First-principles data

Calculations on a two-dimensional (2D) nanosheet of ZrPbPBr (space group Pmn2_1, #31) (2 layers) with PBE+D3(BJ) yield a density of states within about 0.2 eV of the Fermi energy of 0.427 states/eV per atom.
Calculations on substitutional Bi on the Te site (Bi(Te)) (site 1 of 3) in Pt4Se5Te3 (space group P3m1, #156) (1 in 9) with PBE+D3(BJ) yield a unit-cell edge length a of 3.890 angstrom, a cell parameter along the c axis of 19.58 angstrom, an average distance from the dopant site to its 3 nearest neighbors of 2.737 angstrom and a change in average atomic volume of 0.512 %.
Calculations on the LaSi2NbO8(100) surface (space group I-4m2, #119) (10.3 Å film) with HSEsol yield a calculated energy band gap of 3.9 eV.
With PW91, we obtain for the (11-20) surface of Cd5S4Se (space group R3m) (4.2 Å film) (remark: doubtful: it includes the strain energy of another functional's geometry) a surface formation energy of 0.3 J m-2.
With HSEsol, we obtain for substitutional vanadium on the Hf site in scheelite HfGeO4 (1 in 4) (remark: doubtful) a calculated largest eigenvalue gap in the neighborhood of the Fermi level of 2.852 eV.
With LDA (VWN), we obtain for substitutional Pd on the Co site (Pd(Co)) in CoSi2 (space group R-3m, #166) (under -1% of biaxial strain in the (111) plane, 1 in 8) a density of states within about 0.4 eV of the Fermi energy of 0.314 states/eV per atom.
With LAK, we obtain for substitutional Sn on the Al site (Sn(Al)) (site 2 of 2) in Al4Zr2C5 (space group R-3m, #166) (8.33% Sn) a density of states within about 0.4 eV of the Fermi energy of 0.112 states/eV per atom.
With MACE-MPA-0 (machine-learned potential), we obtain for SnGe2O6 (space group C2) a highest Γ-point phonon frequency of the simulation cell of 873.6 1/cm.
With SevenNet-l3i5 (machine-learned potential), we obtain for the neutral Zn vacancy (V(Zn)) (next to 3 S and 1 Se) in Zn3SSeTe (space group P3m1, #156) (24-atom cell, from the pure elements) an E_form of 2.4 eV.
With DFT (PBE), we obtain for the zinc-blende CdTe(110) surface (7.0 Å film) a valence band maximum below the vacuum level of 5.2 eV. Experimentally, it has an ionisation energy of 5.78 eV ((110) face).
Calculations on the AlBAs2(11-20) surface (space group R3m, #160) (3.7 Å film) with DFT (PBE) yield a surface formation energy of 0.4 J m-2.
Calculations on the TiGeO4(100) surface (space group Cmmm, #65) (9.6 Å film) with DFT (PBEsol) yield a calculated energy band gap of 1.1 eV.